First-principles data

[GFN1-xTB (tight binding)] Si5C7 (space group Pmm2): density of states within about 0.4 eV of the Fermi level = 0.112 states/eV per atom
[DFT-LDA] Al4Si2SeS (space group I-4): longitudinal speed of sound in a polycrystal = 6.596 km/s, transverse speed of sound in a polycrystal = 3.582 km/s, elastic Debye temperature = 424.6 K
[BEEF-vdW] WMo3P6As2 (space group Cm), O_{P} (site 2 of 6), 1/18 substitution (remark: doubtful: it includes the strain energy of another functional's geometry): substitution energy = 0.3 eV
[HSE06 hybrid DFT] Pd7Al3 (space group C2/m), (110) surface, 11.6 Å film: work function = 4.5 eV
[r2SCAN+D3(BJ)] Y3VPd12 (space group P4/mmm), Va_{Pd}[0] (site 1 of 5), cell size N_atoms = 32: density of states within about 0.4 eV of the Fermi level = 0.463 states/eV per atom
[HSE06 hybrid DFT] InAl2P2As (space group P63mc), Si_{As}, 1/8 substitution (remark: doubtful): theoretical widest gap near the Fermi level = 0.993 eV, net spin moment of the cell = 0.000 μB, largest spin moment on one atom = 0.000 μB
[HSE06 hybrid DFT] Na2InBiI6 (space group R3), Si substituting for Bi, 1 in 4: theoretical widest gap near the Fermi level = 1.378 eV, theoretical gap between filled and empty levels = 0.000 eV
[HSE06 hybrid DFT] Li4HF3 (space group Pm-3m), O_{F}, 1/12 substitution: theoretical widest gap near the Fermi level = 6.982 eV, net spin moment of the cell = 1 μB, largest spin moment on one atom = 0.628 μB
[r2SCAN meta-GGA] Zr3AlN2 (space group P63/mmc), C_{N}, 1/12 substitution: lattice constant a = 3.240 Å, lattice constant c = 19.78 Å, mean distance from the doped site to its 6 nearest neighbours = 2.287 Å, change in volume per atom = 0.595 %
[DFT (PBEsol)] YCo2BGe (space group I4mm), (100) surface, 5.6 Å film: work function = 4.2 eV
[DFT (PBEsol)] LaRh6Si4 (space group P-6m2), Ga substituting for Si (8-fold site), 1 in 12: substitution energy = 0.8 eV
[DFT-LDA] Ba2ZnBi2(100) slab (space group Cmc21), 9.7-Å-thick slab (remark: doubtful: it includes the strain energy of another functional's geometry): surface energy = 0.7 J/m²
[r2SCAN+SOC] HfNbN2 (space group Pbcm), Nb_{Hf}[0], cell size N_atoms = 32: density of states within about 0.4 eV of the Fermi level = 0.301 states/eV per atom
[DFT (PBEsol)] InGa3As2Sb2 (space group Cmm2): shear modulus (Hill average) = 30.82 GPa, Young's modulus (Hill average) = 78.03 GPa, Poisson's ratio (Hill average) = 0.266, Vickers hardness (empirical estimate) = 4.653 GPa
[r2SCAN meta-GGA] K2YSbS4 (space group P2/m), Sb_{S}[0] (next to 2 Sb and 1 Y), cell size N_atoms = 32: net spin moment of the cell = 1 μB, largest spin moment on one atom = 0.162 μB
[r2SCANh] KO2Cl (space group Cmcm), P_{O}, doped with 6.25% phosphorus: theoretical gap between filled and empty levels = 2.031 eV, net spin moment of the cell = 1 μB, largest spin moment on one atom = 0.346 μB
[DFT (PBEsol)] Cs2BaCd2Te4 (space group C2/m): theoretical band gap = 1.4 eV
[HSE06 hybrid DFT] Ca2TaPt3Ge4 (space group C222), Sb substituting for Ge (site 3 of 3), 1 in 12: density of states within about 0.4 eV of the Fermi level = 0.315 states/eV per atom
[optB86b-vdW] Cr2FeAl(110) slab (space group F-43m), 8.0-Å-thick slab (remark: doubtful: it includes the strain energy of another functional's geometry): surface energy = 2.6 J/m²
[r2SCAN meta-GGA] ScPt2Ag (space group I4/mmm), Li substituting for Ag, 1 in 8: density of states within about 0.4 eV of the Fermi level = 0.331 states/eV per atom
[r2SCAN meta-GGA] Ti2PdCu2Zn2 (space group R-3m): bulk modulus = 140 GPa
[r2SCAN meta-GGA] Ca2Mn2P2N (space group C2/m): bulk modulus = 100 GPa
[HSE06 hybrid DFT] Si3CSn2 (space group Cm), (010) surface, 3.8 Å film: theoretical band gap = 1.2 eV
[r2SCAN meta-GGA] Zr2CrZn (space group P4/mmm), (110) surface, 6.9 Å film (remark: doubtful: the reference from which the result counts may be unsound): surface energy = 1.4 J/m²
[RS-DDH] rhombohedral lanthanum aluminum oxide (space group R-3c), Mo_{Al}, 1/8 substitution (remark: doubtful): theoretical widest gap near the Fermi level = 3.631 eV [measured: undoped LaAlO3 (rhombohedral perovskite, R-3c): band gap 5.5 eV (single crystal, 300 K, VUV optical absorption)]
[SCAN+rVV10] D019 MoIr3: density of states within about 0.4 eV of the Fermi level = 0.553 states/eV per atom
[DFT (PBEsol)] MgMn2Rh3(101) slab (space group P4/mmm), 11.4-Å-thick slab: work function = 4.1 eV
[HSE06 hybrid DFT] quadruple perovskite CaCu3Mn4O12 (space group Im-3), Bi_{Mn}, 1/8 substitution (remark: doubtful): theoretical widest gap near the Fermi level = 0.850 eV, theoretical gap between filled and empty levels = 0.000 eV, net spin moment of the cell = 16 μB, largest spin moment on one atom = 3.170 μB
[DFT-LDA] Fe6BGe2 (space group P-62m): density of states within about 0.4 eV of the Fermi level = 0.724 states/eV per atom, spin polarisation near the Fermi level = -45.49 %, largest spin moment on one atom = 2.262 μB
[HSE06 hybrid DFT] Y2IrNi (space group P4/mmm), Ag_{Ni}, 1/8 substitution: density of states within about 0.4 eV of the Fermi level = 0.420 states/eV per atom
[DFT (PBEsol)] MgCo6SbAs3 (space group P-6m2), Sb_{Co}[0] (4-fold site), 33-atom supercell, elemental reference states: defect formation energy = 3.8 eV
[r2SCAN meta-GGA] SrCaAuAl(110) slab (space group Amm2), 10.9-Å-thick slab: mean distance to the nearest neighbour = 2.873 Å, distance between the film's outermost nuclei = 9.663 Å, shortest distance between two atoms = 2.504 Å